DFT results

GaAl5N3P3 (Cm), -1% biaxial strain in the (001) plane by PBE0@PBE => calculated electronic band gap 1.68 eV
ordered Cd0.5Zn0.5MnTe2 (R3m), under uniaxial strain of -0.8% in the [11-20] direction by DFT-PBE => magnetic moment 1.25 μB/atom
FeB-type ZrSi by DFT-r2SCAN => density of states within about 0.2 eV of the Fermi energy 0.237 states/eV per atom, G_VRH 99.16 GPa, Young's modulus (Voigt–Reuss–Hill average) 243.5 GPa, Poisson's ratio (Voigt–Reuss–Hill average) 0.228, aggregate compressional wave velocity V_P 7.082 km s⁻¹, aggregate shear-wave velocity V_S 4.204 km s⁻¹
TaNbO5 (Pm), 8 GPa by GW (G0W0 from PBE) => calculated electronic band gap 3.95 eV
ScGaAl2O6 (R3) by DFT-PBEsol => density 4.584 g/cm³, average nearest-neighbor distance ⟨d_NN⟩ 1.901 Å, lattice constant a 4.958 Å, lattice parameter c 13.51 Å, ⟨d⟩ from the Sc site to its 6 NNs 2.109 Å
Nb2VRe (P2/m) by DFT-PBEsol => density of states within about 0.2 eV of the Fermi energy 0.748 states/eV per atom, mean carrier speed at the Fermi energy 5.109 10⁵ m/s, G_VRH 84.63 GPa, Young's modulus (Voigt–Reuss–Hill average) 226.6 GPa, Poisson's ratio (Voigt–Reuss–Hill average) 0.339, aggregate compressional wave velocity V_P 5.539 km s⁻¹
Ta5P6 (P63/mcm) by DFT-PBE => density of states within about 0.4 eV of the Fermi energy 0.393 states/eV per atom
Nb4Zn3Al6Si3 (Pmm2), in the unit cell of Nb4Zn3Ga6Si3 by DFT-PBEsol => calculated electronic band gap 0.00 eV
CoCl2, 2D slab, uniaxial Δa/a_0 = -0.75%, with a the shortest lattice vector by DFT-r2SCAN => maximum spin magnetic moment on a single atom 2.628 μ_B, elastic strain energy 0.343 meV atom⁻¹, uniaxial stress (tension positive) -0.307 N/m
HfSnO4 (Cmmm), +1% biaxial strain in the (001) plane, other dimensions held by DFT-HSE06 => calculated minimum direct band gap 3.936 eV
RbF (P63/mmc) by DFT (LDA) => mean atomic volume 24.1 Å^3/atom [observed: RbF (Fm-3m): volume = 22.43 Å³/atom (diffraction)]
cubic perovskite AgMgF3 (Pm-3m) by WC => calculated minimum direct band gap 2.547 eV
Cu3Bi2 (P-3m1) by DFT-PBE => density 9.170 g/cm³, average nearest-neighbor distance ⟨d_NN⟩ 2.585 Å, lattice constant a 4.079 Å, lattice parameter c 7.648 Å, mean first-shell distance ⟨R⟩ for the Cu site 2.726 Å
ordered Sn0.2Ge0.1Si0.7 (Imm2) by DFT-r2SCAN => mean atomic volume 23.0 Å^3/atom
EuSrNF (R3m) by SevenNet-0 (machine-learned potential) => bulk modulus K 60 GPa
AuAl5S8 (F-43m) by AM05 (remark: without LO-TO splitting) => highest optical phonon frequency at Γ 475 cm-1